Calculated properties

Nb1 O4 W1 (space group Imm2); PBEsol+U; mean density of states in a window of roughly ±0.2 eV centred on EF: 0.360 states/eV per atom
BaCu2Ni (space group R3m); r2SCAN+SOC; mean density of states in a window of roughly ±0.2 eV centred on EF: 0.549 states/eV per atom; mean carrier speed at the Fermi energy: 4.914 10⁵ m/s
P1 Pd1 Sr1 (space group P6_3/mmc); HSE03+SOC; mean density of states in a window of roughly ±0.2 eV centred on EF: 0.384 states/eV per atom
C3 Hf1 Nb1 Ta1 (space group Imm2), -1.5% uniaxial strain along [100], other dimensions held; r2SCAN; mean density of states in a window of roughly ±0.2 eV centred on EF: 0.281 states/eV per atom; E_strained − E_unstrained: 4.882 meV/atom; σ_uniaxial (tensile > 0): -9.159 GPa
N2 Ta1 Ti2 W1 (space group P4mm); HSE06; mean density of states in a window of roughly ±0.2 eV centred on EF: 0.487 states/eV per atom
InAlNSb (space group R3m); HISS; mean density of states in a window of roughly ±0.2 eV centred on EF: 0.326 states/eV per atom
face-centered cubic Al, +2.25% shear strain between [001] and [110]; LDA; mean density of states in a window of roughly ±0.2 eV centred on EF: 0.382 states/eV per atom; mean carrier speed at the Fermi energy: 14.84 10⁵ m/s; Drude ħω_p (rms average over x, y and z): 12.49 eV; direction-averaged ρλ: 5.064 10⁻¹⁶ Ω m²; E_strained − E_unstrained: 1.146 meV/atom; τ_shear: 1.132 GPa; vs experimental value: unstrained Al (Fm-3m): plasma energy 12.5 eV (Drude fit to optical data), product of resistivity and mean free path 7.6 10⁻¹⁶ Ω m² (single crystal, by Fuchs' model, residual resistivity against thickness)
Au1 Cu5 Sn2 (space group I4/mmm), on the lattice of AuCu5Ga2; r2SCAN; mean density of states in a window of roughly ±0.2 eV centred on EF: 0.248 states/eV per atom
ScZrSnN (space group P-6m2), on the lattice of ScTiSnN; BEEF-vdW; mean density of states in a window of roughly ±0.2 eV centred on EF: 0.321 states/eV per atom
Ag2 Ca1 Ga3 (space group P6/mmm), on the lattice of CaCu2Ga3; r2SCAN; mean density of states in a window of roughly ±0.2 eV centred on EF: 0.219 states/eV per atom
Cu1 Pd1 Sc1 Y1 (space group Amm2); r2SCAN; mean density of states in a window of roughly ±0.2 eV centred on EF: 0.676 states/eV per atom; mean carrier speed at the Fermi energy: 3.818 10⁵ m/s; Drude ħω_p (rms average over x, y and z): 3.786 eV; direction-averaged ρλ: 15.61 10⁻¹⁶ Ω m²
MgNaN (space group Ama2); revTPSS; mean density of states in a window of roughly ±0.2 eV centred on EF: 0.243 states/eV per atom
V5Ru (space group Cmmm), -0.75% biaxial strain in the (100) plane; optB88-vdW; mean density of states in a window of roughly ±0.2 eV centred on EF: 0.924 states/eV per atom
Mo1 Nb2 Ta1 W2 (space group Amm2); r2SCAN+SOC; mean density of states in a window of roughly ±0.2 eV centred on EF: 0.646 states/eV per atom
HfZrPd2 (space group Pmmm); HSE06; mean density of states in a window of roughly ±0.2 eV centred on EF: 0.601 states/eV per atom; mean carrier speed at the Fermi energy: 5.246 10⁵ m/s; Voigt–Reuss–Hill shear modulus: 31.08 GPa; VRH-averaged elastic modulus E: 87.01 GPa; isotropic Poisson ratio (VRH): 0.400; longitudinal sound velocity vl (polycrystalline): 4.147 km s⁻¹
Ba2 Fe1 Hf1 O6 (space group Fm-3m); HSE06; mean density of states in a window of roughly ±0.2 eV centred on EF: 0.120 states/eV per atom; spin polarization near the Fermi level: 100 %; largest local spin magnetic moment μ_spin: 3.793 μ_B